At the r²SCAN level, the neutral V_Si defect (site 6 of 10) in Sn₃GeSi₁₀ (Cm, No. 8) (42 atoms per supercell) shows a N(E) within ~0.4 eV of EF of 0.183 states/eV per atom.
According to r2SCAN+rVV10, the (110) facet of TiV₅ (C2/m, No. 12) (10.9 Å thin film) has an E_vac − EF of 3.95 eV.
At the PET-OMat-S (machine-learned potential) level, the neutral V_Cu defect (next to 3 Ca, 3 Cu and 4 Ga) in Ca₃Cu₈Ga₃ (P1̄, No. 2) (28-atom cell, μi = μi(pure element)) shows a ΔEf of 0.64 eV.
According to LDA, Br substituting for Se in Hf2TiS4Se2 (P-3m1) (1 in 8) (remark: doubtful: it includes the strain energy of another functional's geometry) has a substitution energy E_sub of -0.79 eV.
At the HISS level, the (010) facet of Ag₅In₂Sn₂ (P1̄, No. 2) (5.1 Å thin film) (remark: doubtful) shows a N(E) within ~0.2 eV of EF of 0.356 states/eV per atom.
At the r²SCAN level, the Ge_Al defect in HfNb₂Al₂ (P4/mbm, No. 127) (substitution level 1/12) shows a N(E) within ~0.4 eV of EF of 0.580 states/eV per atom.
According to HSE06, Cu2MoSe4 (I-42m) (remark: doubtful: it includes the strain energy of another functional's geometry) has an E_form of -0.40 eV per atom.
According to rev-vdW-DF2, the (112̄0) facet of Nb₂CSi (P6₃/mmc, No. 194) (4.8 Å thin film) has a N(E) within ~0.2 eV of EF of 0.392 states/eV per atom.
According to r²SCAN, ScNiSn (P6̄2m, No. 189) has an a-axis length of 7.141 Å and a c of 3.580 Å. When ScNiSn (P-62m) is measured, a = 7.202, c = 3.533 Å.
At the HSEsol level, Zr₂WTi₂C₅ (R3m, No. 160) shows a N(E) within ~0.4 eV of EF of 0.183 states/eV per atom.
According to r2SCAN+rVV10, the (112̄0) facet of RbCoBiCl₆ (P312, No. 149) (10.0 Å thin film) has a largest local magnetic moment (spin contribution) of 2.641 μ_B.
At the GGA-PBEsol level, the (110) surface of WPd4Au (Pmmm) (9.1 Å film) shows an E_vac − EF of 5.15 eV.
At the r²SCAN level, K substituting for Rb in RbCu2VS4 (Ama2) (1 in 4) shows a substitution energy E_sub of 0.16 eV.
According to MACE-MPA-0 (machine-learned potential), Ta10Nb2Ru3 (Cm) has a VRH shear modulus G of 84.42 GPa, a VRH Young's modulus of 228.3 GPa, a frequency of the highest optical mode at Γ in the computed cell of 216.4 cm-1, an enthalpy of mixing ΔH_mix from the R3̄m end members Nb₄Ru and Ta₄Ru of -17.63 meV atom⁻¹, a ν_VRH of 0.352 and a longitudinal sound speed in the polycrystalline material of 4.995 km/s.
According to GGA-PBEsol, the Al_Si defect (site 1 of 4) in Ge₅Si₇ (P4̄m2, No. 115) (substitution level 1/28) has a substitution energy E_sub of 0.47 eV.
At the r²SCAN level, the (010) surface of PtGeTe (Pca21) (12.6 Å film) (remark: doubtful: the gap is so narrow that the bands may be crossed or inverted) shows a computed bandgap of 0.08 eV.